[PET-OMat-S (machine-learned potential)] tetragonal MgGa₂GeN₄ (space group I4̄): mean atomic volume = 11.9 Å³/atom
[MACE-MPA-0 (machine-learned potential)] Pd5AlI2, sheet, +0.75% uniaxial strain in its plane, at right angles to a shortest lattice vector: minimum optical phonon frequency ω_min at the Γ point (imaginary modes negative) = 55.59 cm⁻¹
[MACE-MPA-0 (machine-learned potential)] rhombohedral CrTaNb₂N₄ (space group R3̄m): mean atomic volume = 10.3 Å³/atom
[rigid-ion Morse (force field)] orthorhombic ZrTiO₄ (space group Cmmm), biaxially strained by +1% in the (001) plane: mean atomic volume = 11.8 Å³/atom
[r2SCAN+D3(BJ)] alpha-BeI₂ (remark: without LO-TO splitting): maximum zone-center phonon frequency (no LO-TO splitting) = 500 cm⁻¹
[r2SCAN+rVV10] hexagonal Nb₂WMoS₈ (space group P6̄m2), -0.5% axial strain in the [112̄0] direction: calculated band gap = 0.00 eV
[DFT-PBEsol] tetragonal Ni₃Fe (space group I4/mmm), biaxially strained by -1.2% in the (001) plane: mean atomic volume = 10.5 Å³/atom [experiment: unstrained Ni3Fe (Pm-3m): volume = 11.14 Å³/atom (diffraction)]
[rev-vdW-DF2] SnGeS2 (space group Cmc21): calculated density = 4.565 g/cm^3, mean nearest-neighbour distance = 2.485 angstrom, a-axis lattice constant = 5.657 angstrom, b-axis lattice constant = 5.750 angstrom, cell length c = 11.43 angstrom, S-site bond distance averaged over the first neighbor shell = 2.513 angstrom
[DFT (LDA)] orthorhombic WVS₄ (space group Cmmm): density of states at the Fermi energy = 0.907 states/eV per atom, highest spin magnetic moment among all atomic sites = 0.000 μ_B
[DFT-PBE] rhombohedral InAlO₃ (space group R3c), biaxially strained by +0.5% in the (101̄0) plane: cell length c = 13.59 angstrom, calculated density = 5.937 g/cm^3, mean nearest-neighbour distance = 1.953 angstrom, smallest first-neighbour distance of oxygen = 1.906 angstrom, longest center-to-vertex distance in the O coordination polyhedron = 2.305 angstrom, lattice strain Δd/d0 of the (101̄0) planes = -0.324 %
[DFT-PBEsol] orthorhombic Ba₂SnTiO₆ (space group Amm2), biaxially strained by +0.5% in the (001) plane: a-axis lattice constant = 8.088 angstrom, b-axis lattice constant = 5.809 angstrom, cell length c = 5.788 angstrom, calculated density = 6.560 g/cm^3, mean nearest-neighbour distance = 2.125 angstrom, smallest first-neighbour distance of titanium = 1.853 angstrom
[MACE-MPA-0 (machine-learned potential)] orthorhombic Fe₂CoPd (space group Pmmm), (010) plane strained biaxially by -1.5%, remaining dimensions unchanged: strain energy = 6.830 meV/atom, average in-plane stress (tensile positive) = -5.840 GPa
[DFT-PBEsol] tetragonal Hf₃Zr₄C₂N₅ (space group I4mm), biaxially strained by +0.8% in the (001) plane: a-axis lattice constant = 3.249 angstrom, cell length c = 31.89 angstrom, calculated density = 9.812 g/cm^3, mean nearest-neighbour distance = 2.256 angstrom, smallest first-neighbour distance of carbon = 2.210 angstrom, longest center-to-vertex distance in the C coordination polyhedron = 2.340 angstrom
[PET-MAD-S 1.6 (machine-learned potential)] orthorhombic Ta₂S₅ (space group Pbam): formation enthalpy = -0.82 eV per atom
[MACE-MPA-0 (machine-learned potential)] La3CoAl2O9 (space group P4/mmm): minimum optical phonon frequency ω_min at the Γ point (imaginary modes negative) = 55.62 cm⁻¹
[DFT-PBE] tetragonal CeTiO₂S (space group P4/mmm): mean atomic volume = 15.1 Å³/atom
[DFT-PBE] LiGaSe2 (space group I-42d): θD from the mean sound velocity = 242.2 K
[DFT (LDA)] tetragonal LaTi₂Ga₂Sb (space group P4mm), P = 2 GPa: near-Fermi-level density of states (DOS, window half-width ≈ 0.2 eV) = 0.863 states/eV per atom
[DFT-r2SCAN] CsCl-type CoGa, +0.8% axial strain in the [111] direction: mean atomic volume = 11.6 Å³/atom [experiment: unstrained CoGa (Pm-3m): volume = 11.98 Å³/atom (diffraction)]
[DFT-PBEsol] tetragonal K₂TaNbO₆ (space group P4/mmm), shear strain of +2.4% between the [100] and [001] directions: strain energy = 2.231 meV/atom, shearing stress = 2.336 GPa
[AM05] wurtzite GaN (space group P6₃mc), biaxially strained by +2% in the (0001) plane: hole eff. mass (directional harmonic avg.) = 0.354 mₑ, strain energy = 11.41 meV/atom, average in-plane stress (tensile positive) = 7.487 GPa [experiment: unstrained GaN (P63mc): hole mass = 0.6 m_e (300 K)]
[DFT-PBE] trigonal Cd₄Zn₂S₃Se₃ (space group P3m1), biaxially strained by -0.75% in the (0001) plane: mean atomic volume = 25.6 Å³/atom
[DFT-PBEsol] orthorhombic Ag₃Cu₃Bi₂ (space group Pmm2): near-Fermi-level density of states (DOS, window half-width ≈ 0.2 eV) = 0.389 states/eV per atom
[DFT-PBE] orthorhombic BaCuF₄ (space group Cmc2₁), (001) plane strained biaxially by +3%, remaining dimensions unchanged (remark: doubtful): strain energy = 7.915 meV/atom
[DFT-PBE] rhombohedral In₃Al₂As₂Sb₃ (space group R3m), biaxially strained by -2% in the (0001) plane: lattice strain Δd/d0 of the (0001) planes = 1.131 %
[PET-OMat-S (machine-learned potential)] tetragonal Cd₂MgTe₃ (space group I4̄m2): mean atomic volume = 35.7 Å³/atom
[DFT-PBE] half-Heusler MgAuSn (space group F4̄3m): near-Fermi-level density of states (DOS, window half-width ≈ 0.2 eV) = 0.349 states/eV per atom, Fermi-surface average of vF = 9.867 10⁵ m/s, modulus of rigidity (Hill average) = 26.84 GPa, E_VRH = 71.08 GPa, elastic modulus C11 = 96.35 GPa, elastic modulus C12 = 52.88 GPa
[DFT-PBEsol] tetragonal GeSc₂Se₂Te₂ (space group I4̄m2), biaxially strained by +1.5% in the (001) plane: mean atomic volume = 26.3 Å³/atom
[DFT-PBEsol] rhombohedral WNb₂Mo₃Co₇ (space group R3m): formation enthalpy = -0.11 eV per atom
[DFT-PBE] hexagonal Hf₉Mo₃CrCo (space group P6₃/mmc): highest spin magnetic moment among all atomic sites = 0.000 μ_B
[r2SCAN+rVV10] HfPtS2Se2 (space group Pm): minimum optical phonon frequency ω_min at the Γ point (imaginary modes negative) = 68.42 cm⁻¹
[DFT-r2SCAN] tetragonal Sr₂NiTl₂O₆ (space group I4/mmm): net magnetization = 0.01 Bohr magnetons per atom